DFT results

rhombohedral ZnAl<sub>4</sub>As<sub>4</sub>Se (R3m, #160); HSE; computed bandgap energy: 2.1 eV
monoclinic CuMn<sub>6</sub>(P<sub>3</sub>O<sub>10</sub>)(P<sub>2</sub>O<sub>7</sub>)<sub>2</sub> (P2<sub>1</sub>/m, #11); r²SCANh; computed bandgap energy: 4.2 eV
tetragonal Zn<sub>2</sub>SeS (P-4m2, #115); HSE; computed bandgap energy: 2.8 eV
trigonal Ba<sub>3</sub>CaNb<sub>2</sub>O<sub>9</sub> (P-3m1, #164); HSE; computed bandgap energy: 4.3 eV
B1 CaTe; an optimally tuned hybrid with spin-orbit coupling; computed bandgap energy: 2.6 eV; vs experiment: optical gap 4.1 eV
monoclinic GaAl(PO<sub>4</sub>)<sub>2</sub> (C2, #5); HSE; computed bandgap energy: 7.0 eV
cubic La<sub>4</sub>Au<sub>2</sub>O (Fd-3m, #227); HSE; computed bandgap energy: 0.0 eV
Nb3Al2C (P4132); HSE; computed bandgap energy: 0.0 eV